Simulation summary

compound & space group & system & measured & functional & remark & result \\
\hline
TiCoNi$_2$Si$_2$ & Pmc2$_1$ & - & - & DFT (LDA) & - & cell parameter a 3.467 angstrom; lattice parameter b 6.846 angstrom; lattice constant c 5.884 angstrom \\
Sr2ZrTiO6 & I4/m & Ta substituting for Zr, 1 in 4 & - & SevenNet-l3i5 (machine-learned potential) & - & ΔE$_{sub}$ 0.99 eV \\
Cu$_2$SnBi & P-6m2 & - & - & PET-OMat-S (machine-learned potential) & - & B$_0$ 73 GPa \\
Ag & Fm-3m & (111) surface, 7.2 Å film & Ag (Fm-3m): mean surface energy 1.14 J/m² & DFT (LDA) & doubtful: it includes the strain energy of another functional's geometry & specific surface energy 1.18 J/m² \\
TiCoSi & Pnma & - & - & DFT-PBEsol & - & theoretical electronic band gap 0.00 eV \\
antifluorite diiridium phosphide & - & - & - & DFT (LDA) & - & mean density of states in a window of roughly ±0.2 eV centred on E$_F$ 0.310 states/eV per atom; average Fermi velocity 9.650 10⁵ m/s \\
AgTlTe & Pnma & (010) slab, 9.9 Å slab & - & DFT-PBE & - & VBM depth below vacuum 4.73 eV \\
β-lutetium pyrosilicate & - & (110) slab, 16.0 Å slab & bulk Lu2Si2O7 (C2/m): optical gap 7.15 eV (10 K, exciton peak in synchrotron VUV luminescence excitation) & DFT-PBE & - & theoretical electronic band gap 4.04 eV \\
NbRuAl$_2$ & I-4m2 & - & - & DFT-PBEsol & - & c$_{13}$ 159.4 GPa; c$_{33}$ 218.5 GPa; c$_{44}$ 62.52 GPa; Voigt-Reuss-Hill Poisson ratio ν$_{VRH}$ 0.360; longitudinal wave speed c$_L$ in a polycrystal 6.101 km/s; v$_t$ (polycrystal) 2.852 km/s \\
defect chalcopyrite CdGa2Se4 & I-4 & - & band gap 2.43 eV (single crystal, photoelectric measurements) & mBJ & - & theoretical largest energy gap near the Fermi level 2.549 eV; theoretical ε(lowest unoccupied) − ε(highest occupied) 2.549 eV \\
CsBiF6 & R-3 & - & - & HSE06@PBE & - & theoretical electronic band gap 5.41 eV \\
fcc scandium & - & - & - & DFT-PBE & - & mean density of states in a window of roughly ±0.2 eV centred on E$_F$ 1.991 states/eV per atom; average Fermi velocity 2.624 10⁵ m/s \\